crystal & space group & method & result & observed \\
\hline
CaZn2F6 & C2/m & r2SCAN & non-SOC r2SCAN band gap 5.14 eV & - \\
SnCdCa$_2$Br$_8$ & P2/m, no. 10 & r2SCAN+rVV10 & VBM-referenced center of mass of the occupied Br 4p partial DOS -2.31 eV & - \\
TiVCo & Cmcm & r2SCAN & reflection dip wavelength λ$_{dip}$ 520 nm; reflectance R(λ$_{dip}$) 54 % & - \\
In$_3$ZnMg$_6$ & P2$_1$/m, no. 11 & r2SCAN & enthalpy of formation -0.09 eV per atom & - \\
Eu3Al2Ge4 & C2/m & r2SCAN & product of resistivity and electron mean free path along the least favourable axis 128 ×10⁻¹⁶ Ω m²; current spin polarization 76 % & - \\
SnRh$_3$Sc$_2$ & P$\bar{3}$m1, no. 164 & r2SCAN & scandium electric field gradient (V$_{zz}$) 0.67 ×10²¹ V/m²; EFG asymmetry parameter η at the Sc site 0.00; Sc NQCC (absolute value) 3.56 MHz; highest nuclear quadrupole resonance frequency of scandium 0.763 MHz; tin electric field gradient (V$_{zz}$) -4.75 ×10²¹ V/m²; EFG asymmetry parameter η at the Sn site 0.00 & - \\
WO$_8$P$_2$ & P2$_1$/c, no. 14 & r2SCAN & average net Bader charge per W atom 3.16 e; average net Bader charge per P atom 3.88 e; average net Bader charge per O atom -1.37 e & - \\
defect chalcopyrite mercury selenogallate & - & r2SCAN+rVV10 & 5d orbital population per Hg atom (occupied states) 10; VBM-referenced center of mass of the occupied Hg 5d partial DOS -6.34 eV; 4s orbital population per Ga atom (occupied states) 1.0; VBM-referenced center of mass of the occupied Ga 4s partial DOS -7.05 eV; 4p orbital population per Ga atom (occupied states) 1.7; 4p orbital population per Se atom (occupied states) 4.5 & - \\
SrCaAuSb & F-43m & r2SCAN+rVV10 & volume 27.9 Å^3/atom & - \\
Sn$_4$ZnRh$_2$ & R$\bar{3}$m, no. 166 & r2SCAN & average net Bader charge per Rh atom -0.97 e; average net Bader charge per Zn atom 0.18 e; average net Bader charge per Sn atom 0.44 e & - \\
CsPbGaSe3 & Cmcm & r2SCAN+rVV10 & volume 32.5 Å^3/atom & - \\
Ta$_{2}$CrFe & Fm-3m & r2SCAN & size of the spin moment per chromium atom with spin-orbit interaction included 0.13 μB; size of the spin moment per iron atom with spin-orbit interaction included 0.66 μB & - \\
Cs$_2$ReF$_6$ (cesium hexafluororhenate(IV)) & Fm$\bar{3}$m, no. 225 & r2SCAN & E$_{hull}$ 14 meV atom⁻¹; cohesive energy of the solid 4.36 eV per atom; theoretical density 5.00 g/cc; spin-orbit-corrected formation energy per atom -2.776 eV per atom & - \\
Ni$_3$MgF$_8$ & R$\bar{3}$m, no. 166 & r2SCAN+U+rVV10 shifted to the HSE06 gap & ordinary refractive index at 589 nm 1.55; index of refraction for c-polarized light (589 nm) 1.48 & - \\
Pd$_3$IrSr$_2$Ge$_4$ & P$\bar{4}$m2, no. 115 & r2SCAN & spectral width of the hyperbolic regime 0.00 eV; mean interband ε″ (800–2500 nm) 35 & - \\
Cu$_2$Pt$_8$Fe & C2/m, no. 12 & r2SCAN & largest sphere-integrated spin magnetisation 3.53 μB & - \\
SrPdCd2 & Cmcm & r2SCAN & density of states at the Fermi level 0.55 per eV per atom & - \\
LiK$_5$Br$_6$ & C2/m, no. 12 & r2SCAN+rVV10 & 3p orbital population per K atom (occupied states) 6.0; VBM-referenced center of mass of the occupied K 3p partial DOS -11.49 eV; 4p orbital population per Br atom (occupied states) 5.8; VBM-referenced center of mass of the occupied Br 4p partial DOS -0.61 eV & - \\
UTl$_2$Rb$_3$S$_6$ & C2/m, no. 12 & r2SCAN+rVV10 & volume 28.7 Å^3/atom & - \\
AuPd$_2$RhBa$_6$ & R3, no. 146 & r2SCAN & computed SOC-corrected band gap 0.00 eV & - \\
PdSeS & C2/m & HSE06 & computed minimum vertical gap between the valence and conduction bands 0.20 eV; computed SOC-corrected band gap 0.18 eV; computed minimum direct band gap with spin-orbit coupling 0.18 eV & PdSeS (PdS2 type): band gap 0.65 eV; PdSeS (alloy, Pbca): band gap 0.65 eV \\
CoBaOS & Cmcm, no. 63 & r2SCAN & C$_{44}$ 27.8 GPa; C$_{55}$ 28.5 GPa; C$_{66}$ 57.6 GPa & - \\
AlCuAg$_2$O$_4$ & P2/m, no. 10 & r2SCAN shifted to the HSE06 gap & static index of refraction (electronic only) 2.77; high-frequency dielectric constant 7.69; real refractive index (589 nm) 3.86; optical birefringence (λ → ∞) 0.322; Δn at 589 nm 1.094; direct absorption onset at α = 1 μm⁻¹ 1.98 eV & - \\
NbLi$_2$KSe$_4$ & I$\bar{4}$2m, no. 121 & r2SCAN+rVV10 & electron density-of-states effective mass 1.6 m_0; electron effective density of states (Nc) at room temperature 5e+19 per cm³; energy separation between the two lowest conduction bands 0.05 eV; effective hole mass 1.4 m_0; hole DOS mass m$_{dh}$ 1.4 m_0; valence band effective density of states N$_v$ at room temperature 4.1e+19 per cm³ & - \\
GaSrSiH & P3m1, no. 156 & r2SCAN & 1s orbital population per H atom (occupied states) 1.3; VBM-referenced center of mass of the occupied H 1s partial DOS -4.65 eV & - \\
TlMnCrO6 & C2 & r2SCAN+U shifted to the HSE06 gap & computed onset–gap separation (E$_{onset}$ − E$_{gap}$) 0.08 eV; direct absorption onset at α = 10 μm⁻¹ 1.41 eV; direct-transition absorption coefficient α(589 nm) 36 per μm; theoretical maximum power conversion efficiency of a 0.5 μm thick solar cell from direct absorption 31.1 % & - \\
ZrMgN$_2$ & Pnma, no. 62 & r2SCAN+SOC & r2SCAN gap with SOC 1.79 eV & - \\
ScY$_2$Li$_3$S$_6$ & C2/m, no. 12 & r2SCAN & CBM effective mass 0.57 m_0 & - \\
CoSr$_2$N & P4/mmm, no. 123 & r2SCAN+rVV10 & average net Bader charge per Sr atom 1.11 e; average net Bader charge per Co atom -0.63 e; average net Bader charge per N atom -1.58 e & - \\
Bi$_5$La$_8$Te & I$\bar{4}$, no. 82 & r2SCAN+rVV10 & 6p orbital population per Bi atom (occupied states) 3.6; barycentre of the filled part of the Bi 6p band referenced to the Fermi energy -2.49 eV; 5s orbital population per Te atom (occupied states) 1.6; barycentre of the filled part of the Te 5s band referenced to the Fermi energy -12.15 eV; 5p orbital population per Te atom (occupied states) 4.3; barycentre of the filled part of the Te 5p band referenced to the Fermi energy -4.05 eV & - \\
elpasolite dicesium sodium yttrium hexachloride & - & r2SCAN+rVV10 & 5p orbital population per Cs atom (occupied states) 6.0; VBM-referenced center of mass of the occupied Cs 5p partial DOS -5.81 eV; 4d orbital population per Y atom (occupied states) 1.7; 3p orbital population per Cl atom (occupied states) 5.6; VBM-referenced center of mass of the occupied Cl 3p partial DOS -0.99 eV & - \\
Cs2PtH4 & P42/mnm & r2SCAN+SOC & spin-splitting energy ΔE (VB) 0.00 meV; α (VB spin splitting) 0.00 eV Å; energy separation of the spin-split conduction bands 0.00 meV; spin-splitting parameter α of the conduction band 0.00 eV Å & - \\